Within MACE-MPA-0 (machine-learned potential), AgCuSn2 (space group P3m1) (remark: without LO-TO splitting) is found to have a highest zone-center phonon frequency of 185 cm⁻¹. Within PBE0@PBE, Cs<sub>2</sub>O (dicesium oxide) (space group No. 166) is found to have a computed band gap of 2.50 eV. In the lab, it shows a band gap of 2.0 eV (n-type). Within PBE, HfWO<sub>5</sub> (space group No. 107) (at a pressure of 5 GPa) is found to have a computed band gap of 1.64 eV. GePb<sub>4</sub>C (space group No. 156) was studied in PET-OMAD-S (machine-learned potential) (remark: without LO-TO splitting), where its highest zone-center phonon frequency equals 677 cm⁻¹. Within PBE, Ti (titanium) (space group No. 225) (uniaxial strain ∥ [110]: -0.8%) is found to have a volume of 17.2 Å³ per atom. Experiment gives unstrained Ti (P63/mmc) a volume of 17.66 Å³/atom (diffraction). Within HSEsol, MgI<sub>2</sub> (magnesium diiodide) (space group No. 166) is found to have a computed smallest direct gap of 4.575 eV. AgNiSn (space group No. 139) was studied in PBEsol, where its bulk modulus equals 125 GPa. SmCoIn3 (space group P4/mmm) was studied in PBE, where its lattice constant a equals 6.906 Å and its lattice constant c equals 6.877 Å. Within PBE, TiWRu2 (space group P4/mmm) (-4.5% biaxial strain in the (001) plane) is found to have a density of states within about 0.2 eV of the Fermi level of 0.687 states/eV per atom, a mean Fermi velocity of 5.130 10⁵ m/s, an energy relative to the unstrained cell of 66.31 meV/atom and a mean in-plane stress, positive in tension of -15.57 GPa. BiAs<sub>6</sub> (space group No. 12) was studied in PBEsol, where its mean distance from the As site to its 6 nearest neighbours equals 2.759 Å. AlB2-type titanium diboride was studied in PBE (remark: doubtful), where its Drude plasma energy (mean over directions) equals 3.559 eV, its Drude plasma energy (in the basal plane) equals 3.662 eV and its Drude plasma energy (along c) equals 3.343 eV. Within r²SCAN, W<sub>3</sub>MoGeSi<sub>7</sub> (space group No. 6) ((010) plane strained biaxially by -2%) is found to have a density of states within about 0.4 eV of the Fermi level of 0.100 states/eV per atom and a mean in-plane stress, positive in tension of -13.30 GPa. A two-dimensional crystal of LiCuBr<sub>2</sub> (uniaxial strain of +1% in the sheet plane, transverse to the shortest primitive vector) was studied in PBE, where its computed band gap equals 2.30 eV. Within PBEsol, Fe<sub>3</sub>Se<sub>4</sub> (triiron tetraselenide) (space group No. 12) is found to have a density of 7.543 g/cm³, a mean distance to the nearest neighbour of 2.342 Å, a lattice constant a of 11.78 Å, a lattice constant b of 3.430 Å, a lattice constant c of 5.914 Å and a β of the conventional cell of 117.0 °. In experiments on it, the density is 6.52 g/cm³ (monoclinic, pseudo NiAs type, powder, 293 K, X-ray density from cell, neutron diffraction) and b = 3.53 Å (diffraction, on the paper's own axes). Within PBEsol, Ruddlesden-Popper distrontium stannate (space group No. 139) ((001) plane strained biaxially by -1%) is found to have a mean electron effective mass of 0.35 electron masses. SnPF (space group No. 156) was studied in PBE, where its mean electron effective mass equals 0.57 electron masses. Within MACE-MPA-0 (machine-learned potential), WSiC<sub>2</sub> (space group No. 156) ((0001) plane strained biaxially by +1.5%) is found to have an energy relative to the unstrained cell of 5.760 meV/atom and a mean in-plane stress, positive in tension of 5.114 GPa. Within PBEsol, MgS (space group P4/nmm) (at 2 GPa) is found to have a volume of 18.5 Å³ per atom. Measurements on MgS (Fm-3m) at ambient pressure find a volume of 17.61 Å³/atom (diffraction). HfZrMo4N6 (space group C2/m) was studied in PBEsol, where its volume equals 10.6 Å³ per atom. Within HSE06@PBE, ordered W<sub>0.75</sub>Mo<sub>0.25</sub>O<sub>3</sub> (space group No. 123) (+2% (110) biaxial strain, out-of-plane dimension fixed) is found to have a computed smallest direct gap of 1.844 eV. A two-dimensional crystal of BSb (boron antimonide) (under an in-plane biaxial strain of +3.6%) was studied in revPBE, where its ionization potential equals 4.45 eV. Within vdW-DF-C09, NiPt3Si4 (space group Pm) (+3% biaxial strain in the (100) plane) is found to have a density of states within about 0.2 eV of the Fermi level of 0.326 states/eV per atom. Within LDA, YSc<sub>2</sub>In<sub>3</sub>N<sub>6</sub> (space group No. 8) is found to have a hole mass (harmonic mean over directions) of 0.560 m_e. HfZrCN (space group No. 156) (+2.4% strain along the [1-100] axis, no transverse cell relaxation) was studied in r²SCAN, where its density of states within about 0.2 eV of the Fermi level equals 0.297 states/eV per atom, its mean Fermi velocity equals 5.382 10⁵ m/s, its energy relative to the unstrained cell equals 10.08 meV/atom and its uniaxial stress, positive in tension equals 10.89 GPa.